{"compound": "monoclinic Sc₂InAlN₄", "space_group": "P2/m, no. 10", "system": "biaxial ε∥ = -1.5%, (001) plane", "method": "HSE06 hybrid DFT", "calculated min. direct gap [eV]": 2.618}
{"compound": "Cu2InAlSe4", "space_group": "P-3m1", "system": "+2.25% uniaxial strain along [11-20], other dimensions held", "method": "PET-MAD-S 1.6 (machine-learned potential)", "total energy per atom referenced to zero strain [meV/atom]": 2.760, "uniaxial stress (tension positive) [GPa]": 1.590}
{"compound": "chalcopyrite AgGaS₂", "experiment": "volume = 21.15 Å³/atom (diffraction)", "method": "DFT (PBE)", "average volume per atom [Å³ per atom]": 22.1}
{"compound": "monoclinic Hf₂ZrTiO₈", "space_group": "Pm, no. 6", "system": "+4.5% biaxial strain in (010), no Poisson relaxation", "method": "DFT (PBE)", "remark": "doubtful", "electron band mass [m0]": 5.94}
{"compound": "monoclinic CuInF₄", "space_group": "C2/m, no. 12", "system": "-2.4% biaxial strain in (001), no Poisson relaxation", "method": "DFT (PBEsol)", "lowest optical phonon frequency at Γ (imaginary shown as negative) [cm-1]": -40.14}
{"compound": "KNi2Se2", "space_group": "I4/mmm", "system": "+2% biaxial strain in the (001) plane, other dimensions held", "method": "DFT (PBEsol)", "average nearest-neighbor distance [Å]": 2.562, "minimum first-shell distance around Ni [Å]": 2.356, "maximum first-shell bond length around nickel [Å]": 2.356}
{"compound": "γ-Fe", "experiment": "Fe (fcc, Fm-3m): saturation moment per atom = 2.5 μB (film, metastable fcc, epitaxial, high-spin, lattice constant 3.65 A)", "method": "DFT (PBE)", "remark": "not the ground state", "magnetization M [μB per atom]": 1.02}
{"compound": "rhombohedral ZnHgS₂", "space_group": "R3m, no. 160", "method": "DFT (PBE)", "hole effective mass (harmonic mean over directions) [m0]": 0.148}
{"compound": "monoclinic Ru₂GeSi", "space_group": "P2₁, no. 4", "method": "DFT (PBEsol)", "minimum first-shell distance around Ge [Å]": 2.430, "maximum first-shell bond length around germanium [Å]": 2.994}
{"compound": "tetragonal HfZrO₄", "space_group": "P4̄m2, no. 115", "method": "GW (G₀W₀@LDA)", "calculated min. direct gap [eV]": 6.188}
{"compound": "tetragonal Sr₂GaTaN₄", "space_group": "P4mm, no. 99", "method": "DFT (PBEsol)", "average volume per atom [Å³ per atom]": 14.9}
{"compound": "tetragonal Ga₃PSb₂", "space_group": "I4̄m2, no. 119", "method": "DFT (PBE)", "average volume per atom [Å³ per atom]": 26.7}
{"compound": "InGa2As3", "space_group": "P63mc", "method": "r2SCAN+D4", "average volume per atom [Å³ per atom]": 24.4}
{"compound": "tetragonal LaTaO₄", "space_group": "I4̄m2, no. 119", "method": "DFT (PBE)", "calculated min. direct gap [eV]": 3.048}
{"compound": "AgBS2", "space_group": "R3m", "method": "DFT-LDA", "calculated min. direct gap [eV]": 0.514}
{"compound": "rhombohedral PtNi₃In₄", "space_group": "R3, no. 146", "method": "DFT (PBE)", "mean density of states in a window of roughly ±0.2 eV centred on EF [states/eV per atom]": 0.418}
{"compound": "rock-salt InSb", "space_group": "Fm3̄m, no. 225", "experiment": "InSb (zincblende, F-43m): highest zone-centre phonon = 179.6 cm⁻¹ (300 K, polarized micro-Raman)", "method": "PET-MAD-S 1.6 (machine-learned potential)", "remark": "without LO-TO splitting", "highest optical phonon frequency at Γ [cm-1]": 97}
{"compound": "In₅GaTe₂Se₄", "system": "2D slab", "method": "DFT (PBEsol)", "remark": "doubtful", "EA [eV]": 4.44}
{"compound": "orthorhombic TiWN₂", "space_group": "Pmm2, no. 25", "method": "PET-OMat-S (machine-learned potential)", "average volume per atom [Å³ per atom]": 10.0}
{"compound": "tetragonal CuZn₄O₅", "space_group": "I4̄m2, no. 119", "method": "r2SCAN meta-GGA", "crystal density [g cm⁻³]": 5.715, "average nearest-neighbor distance [Å]": 1.968, "length of lattice vector a [Å]": 3.200, "lattice constant c [Å]": 22.99, "Cu-site bond length averaged over the 4 nearest neighbours [Å]": 1.968}
{"compound": "orthorhombic In₂GaAlSbAs₃", "space_group": "Pmm2, no. 25", "method": "vdW-DF-cx", "calculated Eg [eV]": 0.24}
{"compound": "In2AlAsSb2", "space_group": "Pm", "system": "+0.5% biaxial strain in the (010) plane", "method": "CHGNet 0.3.0 (machine-learned potential)", "average volume per atom [Å³ per atom]": 31.8}
{"compound": "orthorhombic In₃AlP₂As₂", "space_group": "Pmm2, no. 25", "system": "atomic ordering with Pmm2 symmetry", "method": "PET-OMat-S (machine-learned potential)", "average volume per atom [Å³ per atom]": 26.3}
{"compound": "InCl3", "system": "sheet, on the lattice of InBr3", "method": "DFT (PBEsol)", "electron band mass [m0]": 0.76}
{"compound": "Mg6Sb3As", "space_group": "R-3m", "system": "at 1 GPa", "method": "TPSS", "calculated min. direct gap [eV]": 0.375}
{"compound": "orthorhombic V₂F", "space_group": "Fmmm, no. 69", "method": "DFT (PBE)", "average volume per atom [Å³ per atom]": 12.8}
{"compound": "tetragonal CaNi₂GaSi", "space_group": "I4mm, no. 107", "method": "DFT (PBE)", "average volume per atom [Å³ per atom]": 16.4}
{"compound": "hexagonal VReS₂Te₂", "space_group": "P6̄m2, no. 187", "method": "PBE+D3(BJ)", "mean density of states in a window of roughly ±0.2 eV centred on EF [states/eV per atom]": 0.534}
{"compound": "ScZrRu3Ni3", "space_group": "P-4m2", "system": "+1.6% uniaxial strain along [110]", "method": "LDA (VWN)", "mean density of states in a window of roughly ±0.2 eV centred on EF [states/eV per atom]": 1.001}
{"compound": "hexagonal Mo₃Ni₃Ge₂Si", "space_group": "P6̄, no. 174", "method": "PET-OMat-S (machine-learned potential)", "G_VRH [GPa]": 87.99, "Young's modulus E in the Hill approximation [GPa]": 230.7, "elastic stiffness coefficient c11 [GPa]": 305.4, "elastic stiffness coefficient c12 [GPa]": 131.0, "elastic stiffness coefficient c13 [GPa]": 171.3, "elastic stiffness coefficient c33 [GPa]": 273.3}
{"compound": "tetragonal CuGaS₂", "space_group": "P4/mmm, no. 123", "method": "DFT (PBEsol)", "lowest optical phonon frequency at Γ (imaginary shown as negative) [cm-1]": 72.33}
{"compound": "monoclinic CuMn₂AsSe₄", "space_group": "Cm, no. 8", "method": "DFT-LDA", "largest single-site spin moment (m_max) [μB]": 3.696}